DFT results

the RPA on formation and cohesion (on r²SCAN's orbitals) run on Ca2Pd3Cu (space group R-3m) finished: cohesive energy in the random-phase approximation = 3.46 eV/atom, random-phase-approximation (RPA) formation energy = -0.612 eV/atom
the RPA on formation and cohesion (on r²SCAN's orbitals) run on CaGe (space group Cmcm) finished: cohesive energy in the random-phase approximation = 3.36 eV/atom, random-phase-approximation (RPA) formation energy = -0.649 eV/atom
the RPA on formation and cohesion (on r²SCAN's orbitals) run on Y3SiS2 (space group Immm) finished: cohesive energy in the random-phase approximation = 5.66 eV/atom, random-phase-approximation (RPA) formation energy = -1.86 eV/atom
the RPA on formation and cohesion (on r²SCAN's orbitals) run on MnCO3 (space group P2/c) finished: cohesive energy in the random-phase approximation = 5.13 eV/atom
the RPA on formation and cohesion (on r²SCAN's orbitals) run on zinc-blende InP (space group F-43m) finished: cohesive energy in the random-phase approximation = 3.22 eV/atom; vs lab value: cohesive energy 3.48 eV per atom
the RPA on formation and cohesion (on r²SCAN's orbitals) run on BaMg2Sb2 (space group P-3m1) finished: cohesive energy in the random-phase approximation = 2.97 eV/atom, random-phase-approximation (RPA) formation energy = -0.97 eV/atom
the RPA on formation and cohesion (on r²SCAN's orbitals) run on L12 MnZn3 finished: cohesive energy in the random-phase approximation = 1.51 eV/atom
the RPA on formation and cohesion (on r²SCAN's orbitals) run on SrPt4Ge2 (space group P42/mnm) finished: cohesive energy in the random-phase approximation = 5.18 eV/atom, random-phase-approximation (RPA) formation energy = -0.67 eV/atom
the RPA on formation and cohesion (on r²SCAN's orbitals) run on Sb2SiTe4 (space group R-3m) finished: cohesive energy in the random-phase approximation = 2.69 eV/atom, random-phase-approximation (RPA) formation energy = 0.00 eV/atom
the RPA on formation and cohesion (on r²SCAN's orbitals) run on BaAlBO4 (space group Cm) finished: cohesive energy in the random-phase approximation = 6.06 eV/atom, random-phase-approximation (RPA) formation energy = -3.14 eV/atom
the RPA on formation and cohesion (on r²SCAN's orbitals) run on MgPt7 (space group Fm-3m) finished: cohesive energy in the random-phase approximation = 5.39 eV/atom, random-phase-approximation (RPA) formation energy = -0.34 eV/atom; vs lab value: formation enthalpy -211.2 kJ/mol (powder, 298 K, solution calorimetry in liquid tin)
the RPA on formation and cohesion (on r²SCAN's orbitals) run on Ba2Ca2As2O (space group I4/mmm) finished: cohesive energy in the random-phase approximation = 4.04 eV/atom, random-phase-approximation (RPA) formation energy = -1.92 eV/atom